TaMoS4, sheet, -0.8% biaxial strain in its plane; PBEsol; calculated energy band gap 0.0 eV
GaAl2Sb3 (space group P3m1); GLLB-SC; calculated energy band gap 0.8 eV
tetragonal Ga₃Al₂P₅ (space group I4̄m2), on the lattice of Ga3Al2As5; PBE0; calculated energy band gap 2.4 eV
2H delafossite copper indium oxide; GW (G₀W₀@PBE); calculated energy band gap 1.3 eV
orthorhombic V₆O₇F₅ (space group Amm2), Amm2 order with 43% unlike pairs; PBEsol; calculated energy band gap 0.0 eV
MoW₂Te₆, ultrathin sheet; HSE06@PBE; calculated energy band gap 1.6 eV
Al3B3N5As (space group Cm); HSE06@PBE; calculated energy band gap 1.9 eV
trigonal Au₂CuIn₃Sn₆ (space group P3m1), -0.8% biaxial strain in the (0001) plane; BLYP; calculated energy band gap 0.0 eV
trigonal C₅Si (space group P3m1), +1.5% biaxial strain in the (0001) plane; GW (G₀W₀@PBE); calculated energy band gap 2.4 eV
trigonal HfSn₃S₂Se₆ (space group P3m1), +0.8% biaxial strain in the (0001) plane; PBE+D3(BJ); calculated energy band gap 0.5 eV
BiGaS2Te (space group Imm2); PBE0; calculated energy band gap 2.4 eV
LaYO3 (space group R-3c), at 3 GPa; PBEsol; calculated energy band gap 4.3 eV
Rb2SrPbBr6 (space group P21/c), -2.4% uniaxial strain along [100]; PBE0@PBE; calculated energy band gap 4.0 eV
tetragonal Li₂AgBi (space group P4/mmm), P4/mmm order with 33% unlike pairs; vdW-DF-C09; calculated energy band gap 0.0 eV
monoclinic HfTiSi₄N₈ (space group Pm); HSE06; calculated energy band gap 3.2 eV
trigonal InGaN₂ (space group P3m1); HSE06; calculated energy band gap 1.1 eV; vs measured: In0.5Ga0.5N (alloy, wurtzite, P63mc): band gap 1.75 eV (film, 295 K, optical absorption)
MgO (space group Fm-3m), +3% uniaxial strain along [111], other dimensions held; B3LYP; calculated energy band gap 6.3 eV; vs measured: unstrained MgO (Fm-3m): band gap 7.8 eV
tetragonal SnSiO₄ (space group I4₁md); PBE0@PBE; calculated energy band gap 5.0 eV
tetragonal Hf₃ZrO₈ (space group P4̄2m), -1% uniaxial strain along [001]; r2SCAN; calculated energy band gap 4.9 eV
ZnIn2Te4 (space group I-4), -0.5% biaxial strain in the (001) plane; HSE06@PBE; calculated energy band gap 1.6 eV; vs measured: unstrained ZnIn2Te4 (I-4): band gap 1.4 eV (roughly, a direct gap, at an unstated temperature, by optical absorption)
Sb2S3 (space group Pnma), -0.75% uniaxial strain along [010]; PBE0; calculated energy band gap 2.4 eV; vs measured: unstrained Sb2S3 (orthorhombic stibnite, Pnma): band gap 1.7 eV (single crystal, optical absorption)
rhombohedral Zn₂SnGeO₆ (space group R3), +3% biaxial strain in the (0001) plane; HSE06@PBE; calculated energy band gap 2.6 eV
orthorhombic Ag₂S (silver(I) sulfide) (space group Cmcm), -0.8% biaxial strain in the (001) plane; HSE06@PBE; calculated energy band gap 2.2 eV; vs measured: unstrained Ag2S (α, monoclinic): band gap 1.0 eV (298 K, approximate value)
CsCl-type caesium auride, -2% uniaxial strain along [110]; PBE; calculated energy band gap 1.1 eV; vs measured: unstrained CsAu (CsCl type, Pm-3m): optical gap 2.6 eV (298 K)